- tetragonal HfO2 (hafnium oxide) [P4_2/nmc, No. 137], (110)-plane biaxial strain: -1%: WC strain energy per atom 3.030 meV atom⁻¹, mean in-plane stress σ∥ (positive = tensile) -4.659 GPa
- ordered GeS0.5Se0.5, 2D form, biaxial strain ε∥ = +2%: WC electron affinity χ 3.56 eV
- Gd2Ir15Au2 [R-3m]: PBE+U magnetic moment per atom 0.73 μB per atom
- rhombohedral NiO (nickel oxide) [R-3m, No. 166], uniaxial strain ∥ [11-20]: +2%: DFT (PBEsol) cell volume per atom 8.8 A^3/atom [experimental value: unstrained NiO (Fm-3m): volume = 9.11 Å³/atom (diffraction)]
- wurtzite GaP [P63mc]: DFT (PBEsol) calculated direct band gap 1.278 eV [experimental value: GaP (wurtzite, P63mc): band gap = 2.13 eV (nanostructure, 4 K)]
- Au4N3Cl3 [C2]: DFT (r2SCAN) calculated band-gap energy 0.17 eV
- monoclinic CrMn7P2As4 [Cm, No. 8]: DFT (PBE) cell volume per atom 13.5 A^3/atom
- rhombohedral ordered GaP0.2As0.8 [R3m, No. 160]: DFT (PBEsol) calculated band-gap energy 0.43 eV [experimental value: GaP0.2As0.8 (alloy, F-43m): band gap = 1.67 eV (polycrystal, 1e+17 carriers per cm³, 300 K, direct, electroreflectance)]
- cubic TaZr3C4 [Pm-3m, No. 221]: DFT (PBEsol) isotropic Poisson ratio (VRH) 0.208, longitudinal acoustic velocity (polycrystalline average) 7.779 km/s, transverse sound velocity vt of the polycrystalline aggregate 4.725 km/s, Debye temperature (elastic) 674.9 K
- orthorhombic NiPdCoMn [Pmmm, No. 47], (001)-plane biaxial strain: -0.5%: DFT (PBEsol) lattice parameter along the a axis 3.583 Å, b lattice parameter 3.598 Å, unit-cell parameter c 3.693 Å, mass per unit volume 9.729 g/cm³, average nearest-neighbor distance ⟨dNN⟩ 2.539 Å, minimum first-shell coordination distance d_min of Co 2.539 Å
- β′-ZnCu: DFT (r2SCAN) average DOS within approximately ±0.2 eV of the Fermi level 0.241 states/eV per atom, mean carrier speed at the Fermi energy 13.28 10⁵ m/s
- Pb3F5I [Cmc21], at 4.5 GPa: rSCAN (remark: doubtful) electron effective mass m* 0.82 m0
- monoclinic IrTi7Si8 [Pm, No. 6]: DFT (r2SCAN) (remark: doubtful: it includes the strain energy of another functional's geometry) enthalpy of formation -0.71 eV per atom
- NaAsTe2 [P4/mbm], at 4.5 GPa: DFT (LDA) average DOS within approximately ±0.2 eV of the Fermi level 0.525 states/eV per atom
- monoclinic In5AlAs6 [Cm, No. 8]: DFT (PBEsol) minimum first-shell coordination distance d_min of In 2.609 Å, longest In–neighbour distance in the first coordination sphere 2.648 Å
- Janus SnSSe [P3m1, No. 156], ε = +3.6% along [11-20], all other strain components zero: PBE+D3(BJ) reciprocal of the direction-averaged inverse hole effective mass 0.664 m0, strain energy per atom 10.38 meV atom⁻¹, σ (uniaxial, tension positive) 3.592 GPa
- orthorhombic Al4VNbSc2Sb4 [C222, No. 21], +1.6% biaxial strain in (010), no Poisson relaxation: MACE-MPA-0 (machine-learned potential) strain energy per atom 5.859 meV atom⁻¹, mean in-plane stress σ∥ (positive = tensile) 2.809 GPa
- tetragonal Tl2CaSi2 [P4mm, No. 99], (110)-plane biaxial strain: +0.5%: SevenNet-0 (machine-learned potential) cell volume per atom 30.8 A^3/atom
- monoclinic AlIn2Sc2N5 [C2/m, No. 12], uniaxial strain ∥ [010]: +1.5%: DFT (PBE) calculated direct band gap 1.629 eV
- Ru2Ni2Cu [C2/m], -1.6% biaxial strain in the (100) plane: DFT (PBEsol) longest Ni–neighbour distance in the first coordination sphere 2.610 Å, ε⊥ (normal to the (100) plane) 1.648 %
- Sr3CrMn2O9 [R3m]: PBE+U maximum local spin moment 3.010 μ_B
- monoclinic Fe3Mn3HfGe6 [P2, No. 3], uniaxial strain ∥ [100]: -2%: PET-OMat-S (machine-learned potential) strain energy per atom 4.035 meV atom⁻¹, σ (uniaxial, tension positive) -4.633 GPa
- orthorhombic ZrHfMgSrO6 [Pmm2, No. 25], P = 2 GPa: PET-MAD-S 1.6 (machine-learned potential) cell volume per atom 14.0 A^3/atom
- BaMg4 [I4/mmm]: DFT (PBEsol) (remark: without LO-TO splitting) highest phonon wavenumber at q = 0 (without LO–TO splitting) 231 cm-1